DFT results

When Ca2MgRu2 in Immm is calculated with DFT (r2SCAN), the ħω_p (intraband, unscreened) is 4.81 eV, the smallest principal Drude plasma energy ħω_p is 2.38 eV, the energy of the lowest-lying plasmon is 9.62 eV, the solar absorptance at zero transmittance is 46 %, the visible light transmittance of a 10 nm film is 20 % and the hyperbolic bandwidth is 0.42 eV.
We ran r2SCAN+rVV10 on La6PtSe2S3 in C2/m and found that its ħω_p (intraband, unscreened) is 2.24 eV, its smallest principal Drude plasma energy ħω_p is 1.50 eV, its energy of the lowest-lying plasmon is 11.75 eV, its quasi-static Q_LSPR (−ε1/ε2) at 633 nm is 0.51, its solar absorptance at zero transmittance is 51 % and its visible light transmittance of a 10 nm film is 76 %.
We ran DFT (r2SCAN) on Ca₂Pd₃Si₅ in Ibam, No. 72 and found that its ħω_p (intraband, unscreened) is 3.65 eV, its smallest principal Drude plasma energy ħω_p is 3.00 eV, its energy of the lowest-lying plasmon is 16.60 eV, its quasi-static Q_LSPR (−ε1/ε2) at 633 nm is 0.32, its solar absorptance at zero transmittance is 40 % and its visible light transmittance of a 10 nm film is 34 %.
When Ba2CuN2 in I4/mmm is calculated with DFT (r2SCAN), the ħω_p (intraband, unscreened) is 2.04 eV, the smallest principal Drude plasma energy ħω_p is 0.19 eV, the energy of the lowest-lying plasmon is 1.18 eV, the photon-energy span of the clear window above the plasmon is 0.66 eV, the solar absorptance at zero transmittance is 70 % and the visible light transmittance of a 10 nm film is 77 %.
When Ca₂Ir₃AuGa₄ in P-4m2, No. 115 is calculated with DFT (r2SCAN), the ħω_p (intraband, unscreened) is 4.02 eV, the smallest principal Drude plasma energy ħω_p is 3.52 eV, the energy of the lowest-lying plasmon is 14.36 eV, the quasi-static Q_LSPR (−ε1/ε2) at 633 nm is 0.41, the solar absorptance at zero transmittance is 36 % and the visible light transmittance of a 10 nm film is 26 %.
We ran DFT (r2SCAN) on Ca₂Pd₅Au₅ in Pmmm, No. 47 and found that its ħω_p (intraband, unscreened) is 4.50 eV, its smallest principal Drude plasma energy ħω_p is 3.73 eV, its energy of the lowest-lying plasmon is 6.91 eV, its quasi-static Q_LSPR (−ε1/ε2) at 633 nm is 0.30, its solar absorptance at zero transmittance is 40 % and its visible light transmittance of a 10 nm film is 26 %.
When cubic rhenium trioxide is calculated with DFT (r2SCAN), the ħω_p (intraband, unscreened) is 5.88 eV, the energy of the lowest-lying plasmon is 2.32 eV, the photon-energy span of the clear window above the plasmon is 0.68 eV, the quasi-static Q_LSPR (−ε1/ε2) at 633 nm is 6.4, the solar absorptance at zero transmittance is 29 % and the visible light transmittance of a 10 nm film is 95 %. Experimentally, it has a plasma energy of 5.5 eV.
When Ti₂Pd₉Ge in P4/mmm, No. 123 is calculated with DFT (r2SCAN), the ħω_p (intraband, unscreened) is 1.93 eV, the smallest principal Drude plasma energy ħω_p is 1.47 eV, the energy of the lowest-lying plasmon is 20.82 eV, the solar absorptance at zero transmittance is 37 %, the visible light transmittance of a 10 nm film is 11 % and the hyperbolic bandwidth is 0.00 eV.
We ran DFT (r2SCAN) on ZrNbSnC in P-3m1 and found that its ħω_p (intraband, unscreened) is 4.50 eV, its smallest principal Drude plasma energy ħω_p is 2.58 eV, its energy of the lowest-lying plasmon is 17.80 eV, its solar absorptance at zero transmittance is 44 %, its visible light transmittance of a 10 nm film is 27 % and its hyperbolic bandwidth is 0.00 eV.
When BaAgIn₂ in R3m, No. 160 is calculated with DFT (r2SCAN), the ħω_p (intraband, unscreened) is 4.29 eV, the smallest principal Drude plasma energy ħω_p is 3.16 eV, the energy of the lowest-lying plasmon is 9.28 eV, the quasi-static Q_LSPR (−ε1/ε2) at 633 nm is 0.27, the solar absorptance at zero transmittance is 46 % and the visible light transmittance of a 10 nm film is 38 %.
When Sc₄S₃ in Cmmm, No. 65 is calculated with DFT (r2SCAN), the ħω_p (intraband, unscreened) is 2.92 eV, the smallest principal Drude plasma energy ħω_p is 2.56 eV, the energy of the lowest-lying plasmon is 13.07 eV, the quasi-static Q_LSPR (−ε1/ε2) at 633 nm is 0.52, the solar absorptance at zero transmittance is 41 % and the visible light transmittance of a 10 nm film is 41 %.
We ran DFT (r2SCAN) on Zr₆Co₂Rh in Immm, No. 71 and found that its ħω_p (intraband, unscreened) is 2.04 eV, its smallest principal Drude plasma energy ħω_p is 1.78 eV, its energy of the lowest-lying plasmon is 16.62 eV, its quasi-static Q_LSPR (−ε1/ε2) at 633 nm is 0.01, its solar absorptance at zero transmittance is 40 % and its visible light transmittance of a 10 nm film is 18 %.
We ran DFT (r2SCAN) on TiNiPtAl in F-43m, No. 216 and found that its ħω_p (intraband, unscreened) is 3.98 eV, its energy of the lowest-lying plasmon is 17.27 eV, its solar absorptance at zero transmittance is 48 %, its visible light transmittance of a 10 nm film is 26 % and its average imaginary part of the interband relative permittivity (800–2500 nm) is 29.
When Zr₄IrGa in I422, No. 97 is calculated with DFT (r2SCAN), the ħω_p (intraband, unscreened) is 2.94 eV, the smallest principal Drude plasma energy ħω_p is 1.82 eV, the energy of the lowest-lying plasmon is 16.83 eV, the quasi-static Q_LSPR (−ε1/ε2) at 633 nm is 0.31, the solar absorptance at zero transmittance is 36 % and the visible light transmittance of a 10 nm film is 25 %.
We ran DFT (r2SCAN) on La₂Pt₄AuSb₃ in P-4m2, No. 115 and found that its ħω_p (intraband, unscreened) is 3.64 eV, its smallest principal Drude plasma energy ħω_p is 2.14 eV, its energy of the lowest-lying plasmon is 12.39 eV, its solar absorptance at zero transmittance is 47 %, its visible light transmittance of a 10 nm film is 27 % and its hyperbolic bandwidth is 0.00 eV.
We ran DFT (r2SCAN) on gamma-Pt₂Zn₁₁ and found that its ħω_p (intraband, unscreened) is 4.70 eV, its energy of the lowest-lying plasmon is 13.98 eV, its quasi-static Q_LSPR (−ε1/ε2) at 633 nm is 0.13, its solar absorptance at zero transmittance is 36 %, its visible light transmittance of a 10 nm film is 11 % and its average imaginary part of the interband relative permittivity (800–2500 nm) is 30.
We ran DFT (r2SCAN) on Au₂PtIn in I-4m2, No. 119 and found that its ħω_p (intraband, unscreened) is 6.91 eV, its smallest principal Drude plasma energy ħω_p is 6.07 eV, its quasi-static Q_LSPR (−ε1/ε2) at 633 nm is 0.11, its solar absorptance at zero transmittance is 35 %, its visible light transmittance of a 10 nm film is 30 % and its hyperbolic bandwidth is 0.00 eV.
We ran DFT (r2SCAN) on Y₂ScZnO in P4/mmm, No. 123 and found that its ħω_p (intraband, unscreened) is 3.10 eV, its smallest principal Drude plasma energy ħω_p is 2.96 eV, its energy of the lowest-lying plasmon is 4.78 eV, its photon-energy span of the clear window above the plasmon is 0.00 eV, its solar absorptance at zero transmittance is 48 % and its visible light transmittance of a 10 nm film is 23 %.
When WMo₆Cr in P4/mmm, No. 123 is calculated with DFT (r2SCAN), the ħω_p (intraband, unscreened) is 5.39 eV, the energy of the lowest-lying plasmon is 10.97 eV, the solar absorptance at zero transmittance is 34 %, the visible light transmittance of a 10 nm film is 13 %, the hyperbolic bandwidth is 0.00 eV and the average imaginary part of the interband relative permittivity (800–2500 nm) is 67.
We ran DFT (r2SCAN) on Fe2VGa in P4/mmm and found that its ħω_p (intraband, unscreened) is 1.99 eV, its energy of the lowest-lying plasmon is 17.40 eV, its solar absorptance at zero transmittance is 41 %, its visible light transmittance of a 10 nm film is 15 % and its average imaginary part of the interband relative permittivity (800–2500 nm) is 41.
When RhPt6Zn in P4/mmm is calculated with DFT (r2SCAN), the ħω_p (intraband, unscreened) is 5.57 eV, the smallest principal Drude plasma energy ħω_p is 4.86 eV, the quasi-static Q_LSPR (−ε1/ε2) at 633 nm is 0.70, the solar absorptance at zero transmittance is 27 %, the visible light transmittance of a 10 nm film is 16 % and the hyperbolic bandwidth is 0.00 eV.
When Ag₂AuZn₅ in I4/mmm, No. 139 is calculated with DFT (r2SCAN), the ħω_p (intraband, unscreened) is 8.80 eV, the smallest principal Drude plasma energy ħω_p is 8.58 eV, the energy of the lowest-lying plasmon is 10.67 eV, the quasi-static Q_LSPR (−ε1/ε2) at 633 nm is 0.96, the solar absorptance at zero transmittance is 21 % and the visible light transmittance of a 10 nm film is 23 %.
We ran DFT (r2SCAN) on Sc3Ni6In2 in Im-3m and found that its ħω_p (intraband, unscreened) is 2.20 eV, its energy of the lowest-lying plasmon is 13.37 eV, its quasi-static Q_LSPR (−ε1/ε2) at 633 nm is 0.44, its solar absorptance at zero transmittance is 37 %, its visible light transmittance of a 10 nm film is 23 % and its average imaginary part of the interband relative permittivity (800–2500 nm) is 48.
When Ca₂La₄Bi₃N₂ in I4/mmm, No. 139 is calculated with r2SCAN+rVV10, the ħω_p (intraband, unscreened) is 1.85 eV, the smallest principal Drude plasma energy ħω_p is 0.72 eV, the energy of the lowest-lying plasmon is 0.71 eV, the photon-energy span of the clear window above the plasmon is 0.31 eV, the solar absorptance at zero transmittance is 66 % and the visible light transmittance of a 10 nm film is 44 %.
When RhIrZn4Si2 in P-6m2 is calculated with DFT (r2SCAN), the ħω_p (intraband, unscreened) is 5.72 eV, the smallest principal Drude plasma energy ħω_p is 2.45 eV, the energy of the lowest-lying plasmon is 17.99 eV, the solar absorptance at zero transmittance is 49 %, the visible light transmittance of a 10 nm film is 38 % and the hyperbolic bandwidth is 0.36 eV.
When SrMgNi in Immm is calculated with DFT (r2SCAN), the ħω_p (intraband, unscreened) is 3.57 eV, the smallest principal Drude plasma energy ħω_p is 2.97 eV, the energy of the lowest-lying plasmon is 6.44 eV, the quasi-static Q_LSPR (−ε1/ε2) at 633 nm is 0.51, the solar absorptance at zero transmittance is 38 % and the visible light transmittance of a 10 nm film is 32 %.
We ran r2SCAN+rVV10 on HfTe in P4/nmm, No. 129 and found that its ħω_p (intraband, unscreened) is 2.67 eV, its smallest principal Drude plasma energy ħω_p is 2.22 eV, its energy of the lowest-lying plasmon is 18.68 eV, its solar absorptance at zero transmittance is 57 %, its visible light transmittance of a 10 nm film is 28 % and its hyperbolic bandwidth is 0.00 eV.
We ran DFT (r2SCAN) on MgRhGa in P-62m, No. 189 and found that its ħω_p (intraband, unscreened) is 5.26 eV, its energy of the lowest-lying plasmon is 14.93 eV, its quasi-static Q_LSPR (−ε1/ε2) at 633 nm is 0.61, its solar absorptance at zero transmittance is 32 %, its visible light transmittance of a 10 nm film is 27 % and its hyperbolic bandwidth is 0.00 eV.
We ran DFT (r2SCAN) on Sc3Pd2Zn in P4/mmm and found that its ħω_p (intraband, unscreened) is 4.90 eV, its smallest principal Drude plasma energy ħω_p is 3.41 eV, its energy of the lowest-lying plasmon is 12.17 eV, its quasi-static Q_LSPR (−ε1/ε2) at 633 nm is 0.67, its solar absorptance at zero transmittance is 40 % and its visible light transmittance of a 10 nm film is 51 %.
When V3Pd in Cmmm is calculated with DFT (r2SCAN), the ħω_p (intraband, unscreened) is 3.89 eV, the energy of the lowest-lying plasmon is 9.92 eV, the quasi-static Q_LSPR (−ε1/ε2) at 633 nm is 0.11, the solar absorptance at zero transmittance is 35 %, the visible light transmittance of a 10 nm film is 16 % and the average imaginary part of the interband relative permittivity (800–2500 nm) is 58.
When cubic Laves phase CaPd₂ is calculated with DFT (r2SCAN), the ħω_p (intraband, unscreened) is 3.81 eV, the energy of the lowest-lying plasmon is 8.83 eV, the quasi-static Q_LSPR (−ε1/ε2) at 633 nm is 0.62, the solar absorptance at zero transmittance is 40 %, the visible light transmittance of a 10 nm film is 32 % and the average imaginary part of the interband relative permittivity (800–2500 nm) is 36.
We ran DFT (r2SCAN) on La₂Rh₃IrSn₄ in P-4m2, No. 115 and found that its ħω_p (intraband, unscreened) is 3.89 eV, its smallest principal Drude plasma energy ħω_p is 2.53 eV, its energy of the lowest-lying plasmon is 13.80 eV, its solar absorptance at zero transmittance is 44 %, its visible light transmittance of a 10 nm film is 31 % and its hyperbolic bandwidth is 0.00 eV.